LaFeSi in P4/nmm; r2SCAN; V/N: 20 A^3/atom
KRbH2S2O6 in P1, no. 1; PET-OMAD-S (machine-learned potential); V/N: 14 A^3/atom
γ-MoC in P-6m2, +2% uniaxial strain along [1-100]; BEEF-vdW; V/N: 11 A^3/atom
BiIn5Ag2Ni2 in P3m1, no. 156, +1.5% biaxial strain in the (0001) plane; r2SCAN+rVV10; V/N: 21 A^3/atom
HSbTe2 in C2/m, no. 12; HSE06+D3; V/N: 29 A^3/atom
ordered PtSe1.6Te0.4 in P3m1, no. 156; rev-vdW-DF2; V/N: 21 A^3/atom
MnAl6 in Cmcm, -2.4% uniaxial strain along [010]; PET-OMat-S (machine-learned potential); V/N: 15 A^3/atom
Co4Cu3Si in I4/mmm, no. 139; PBEsol; V/N: 11 A^3/atom
TlPtSbO6 in P312; PBEsol; V/N: 13 A^3/atom
Mo3TaS7Se in Cm, no. 8; rVV10; V/N: 19 A^3/atom
PdNiPt10 in Cm, no. 8; EAM (force field); V/N: 15 A^3/atom
CoAl2Nb in I4/mmm, no. 139, spins ferromagnetic; PBEsol; V/N: 14 A^3/atom
RbCrTeO6 in P312; PBEsol; V/N: 16 A^3/atom
LuOBiS2 in P4/nmm; rev-vdW-DF2; V/N: 21 A^3/atom
silver aluminium telluride in Amm2, no. 38; r2SCAN; V/N: 31 A^3/atom; vs observed: AgAlTe2 (I-42d): volume 29.31 Å³/atom (diffraction)
IrRuMo4WTa in Pmm2, no. 25; PBEsol; V/N: 15 A^3/atom